Simulation summary

Crystal	Symmetry	Case	experiment	Method	Remark	Result
Ga4In2AuAgLa2	#5	(001) in-plane biaxial strain of -0.8%	-	vdW-DF-C09	-	computed bandgap 0.00 eV
half-Heusler CuMgSb	-	in the MgRhSb lattice	-	DFT-PBEsol	without LO-TO splitting	top zone-centre optical mode 215 cm^-1
MgCd2S2Te	#119	-	-	AK13	-	CBM effective mass 0.30 m0
AlGaTe2Se	#36	-	-	rVV10	-	max. Γ phonon freq. (computed cell) 273.5 cm^-1; mixing energy relative to GaAlSe3 and GaAlTe3 in the Cmc21 structure 8.809 meV/atom
Nb2TiCN2	#139	-	-	DFT-HSE06	-	density of states within about 0.2 eV of the Fermi energy 0.268 states/eV per atom
ordered In0.25Al0.75P0.75As0.25	#156	-	-	BEEF-vdW	-	computed bandgap 1.56 eV
AlBa3O	#221	in the Ca3AlO lattice	-	DFT-r2SCAN	-	density of states within about 0.2 eV of the Fermi energy 0.699 states/eV per atom; unscreened plasma energy averaged over polarisation directions 4.793 eV; product of resistivity and electron mean free path, averaged over directions 12.16 10⁻¹⁶ Ω m²
Li2NaSb	#160	-	-	LDA+SOC	-	computed minimum direct band gap 0.304 eV
β-SiC	-	-	shear modulus 192 GPa (zinc blende (3C, beta), quoted earlier experiment), Young's modulus 470 GPa (sphalerite), C11 390 GPa (cubic), C12 142 GPa (β, single crystal, 298 K), C44 256 GPa (zinc blende (3C, beta), quoted earlier experiment), Poisson's ratio 0.21 (beta, polycrystal, 298 K, CVD)	DFT-PBEsol	-	Voigt–Reuss–Hill shear modulus 187.2 GPa; modulus of elasticity (Hill average) 437.9 GPa; elastic stiffness c11 389.4 GPa; elastic stiffness c12 137.0 GPa; elastic stiffness c44 243.8 GPa; ν (Hill average) 0.170
Zn2CaP2	#164	-	thermal conductivity 3.3 W/(m K) (295 K, experimental lattice thermal conductivity)	PET-MAD-S 1.6 (machine-learned potential)	-	lattice thermal conductivity at 300 K, averaged over x, y and z 6.369 W/(m·K); 300 K lattice thermal conductivity (LTC) transverse to the c axis 6.985 W/(m·K); lattice thermal conductivity κ_L along c at 300 K 5.138 W/(m·K); average lattice thermal conductivity of the isotopically pure crystal at 300 K 6.616 W/(m·K)
AlIrTaLi	#216	-	-	DFT-HSE06	-	computed minimum direct band gap 2.084 eV
Mg2AsPSe6	R3	-	-	mBEEF	-	m_h* (harmonic average over directions) 0.962 m0